crystal; space group; system; theory; remark; result; lab value
Cd8S3SeTe4; P3m1, No. 156; -; Stillinger-Weber (force field); -; B0 48 GPa; -
ilmenite-type ZnMnO3; -; -; LDA; -; magnetic moment 0.6 Bohr magnetons per atom; -
VWRhPt; Pmmm, No. 47; +3% [100]/[001] shear strain; HSE; without LO-TO splitting; highest phonon wavenumber at q = 0 (without LO–TO splitting) 253 1/cm; -
CsY2TlSe4; P-6m2, No. 187; -; r²SCAN; -; "lattice parameter a 4.202 Å; unit-cell parameter c 16.11 Å; density ρ 5.599 g cm⁻³; average nearest-neighbour interatomic distance 3.031 Å; minimum first-shell coordination distance d_min of Tl 3.338 Å; maximum first-shell Tl–neighbour separation r_max 3.338 Å"; -
InZnAsO; R-3m, No. 166; -; HSE; doubtful: it includes the strain energy of another functional's geometry; formation enthalpy -0.6 eV per atom; -
BaV2O6; C2/m; -; GGA-PBEsol; -; mean bond length between the Ba site and its 6 nearest neighbours 2.609 Å; -
Co4Ti3Fe; Im-3m, No. 229; -; r²SCAN; -; "lattice parameter a 5.900 Å; density ρ 7.037 g cm⁻³; average nearest-neighbour interatomic distance 2.555 Å"; -
YVCu2Te4; P2/m; -; PET-OMat-S (machine-learned potential); -; formation enthalpy -0.5 eV per atom; -
Hf2N2O; I4/mmm; -; SevenNet-0+D3(BJ) (machine-learned potential); -; volume per atom 17 Å³ per atom; -
ZrVMo; Imma; -; GGA-PBEsol; -; volume per atom 17 Å³ per atom; -
ZnCd5O6; R32, No. 155; -; OFR2; -; calculated band gap 0.0 eV; ZnCd5O6 (alloy, Fm-3m): optical gap 2.88 eV (film, optical absorption)
Ca2Sc3GaTe8; Pm; -; GGA-PBEsol; -; electron band mass 0.55 mₑ; -
Cs2SrZn2S4; C2/m, No. 12; -; GGA-PBEsol; -; "Hill shear modulus 17.70 GPa; aggregate Young's modulus Y (VRH) 43.92 GPa; VRH Poisson's ratio 0.241; longitudinal sound velocity vl (polycrystalline) 3.520 km/s; polycrystalline transverse sound velocity 2.057 km/s"; -
RbNaCdSe2; I-4m2, No. 119; -; HSE; -; calculated band gap 2.0 eV; -
IrIn6; P4/mmm; at 2 GPa; GGA-PBEsol; -; lowest zone-center optical phonon frequency (negative if imaginary) 38.10 1/cm; -
NiPt3Al; Cm, No. 8; -; r²SCAN+rVV10; -; "DOS within ~0.4 eV of EF 0.941 states/eV per atom; excess enthalpy over a mechanical mixture of I4/m Ni4Al and I4/m Pt4Al -56.58 meV per atom"; -
ZrS3; P2_1/m, No. 11; +2% [100] uniaxial strain; rVV10; -; volume per atom 22 Å³ per atom; -
CsKWO2F4; Cm, No. 8; -; r²SCAN; doubtful: two programs disagree under PBEsol; unit-cell parameter c 4.974 Å; -
Sn5ZnS3Se3; R3, No. 146; -; r²SCAN; -; formation enthalpy -0.3 eV per atom; -
Ta3Ni; Pm-3n, No. 223; -; GGA-PBEsol; -; lowest zone-center optical phonon frequency (negative if imaginary) 90.81 1/cm; -
Ru2NiAl3; P4/mmm, No. 123; -; r²SCAN; -; volume per atom 13 Å³ per atom; -
SrCuSi; P4/nmm; -; MS-B86bl; -; formation enthalpy -0.3 eV per atom; -
alpha-ThSi2-type LaGe2; -; +1% [001] uniaxial strain; GGA-PBEsol; doubtful; DOS within ~0.2 eV of EF 0.379 states/eV per atom; -
Sr4AsBiO; I4mm, No. 107; -; PBEsol+D3; doubtful; hole effective mass (harmonic mean over directions) 0.248 mₑ; -
In2PAs; R3m, No. 160; +3% biaxial (0001) strain at constant perpendicular cell length; GGA-PBEsol; without LO-TO splitting; highest phonon wavenumber at q = 0 (without LO–TO splitting) 301 1/cm; -
MgAu2Sn; Fm-3m, No. 225; -; PET-OMat-S (machine-learned potential); -; "Hill shear modulus 5.23 GPa; aggregate Young's modulus Y (VRH) 15.33 GPa; elastic constant C11 77.89 GPa; elastic constant C12 74.67 GPa; elastic constant C44 10.87 GPa; VRH Poisson's ratio 0.466"; -
MgCdGe2P4; I-4, No. 82; -; optPBE-vdW; -; calculated band gap 1.1 eV; -
Ag2CrInO4; C2/m, No. 12; -; HSE; not the ground state; volume per atom 13 Å³ per atom; -
LiIrTe2; R-3m, No. 166; -; RPA@r²SCAN; -; formation enthalpy -0.5 eV per atom; -
chalcopyrite ZnGeAs2; -; under 2 GPa pressure; PET-MAD-S 1.6+D3(BJ) (machine-learned potential); without LO-TO splitting; highest phonon wavenumber at q = 0 (without LO–TO splitting) 278 1/cm; ZnGeAs2 (I-42d) at ambient pressure: highest zone-centre phonon 276 cm⁻¹ (room-temperature micro-Raman)
CuAl2-type FeGe2; -; under 6 GPa pressure; HSE; doubtful; volume per atom 14 Å³ per atom; -
MgScTa; P3m1; -; r²SCAN; -; "lowest zone-center optical phonon frequency (negative if imaginary) 111.8 1/cm; phonon-limited in-plane resistivity ρab at 300 K 40.20 uOhm cm; e-ph resistivity at 300 K (I ∥ c) 137.0 uOhm cm; 300 K electron mean free path 6.425 nm"; -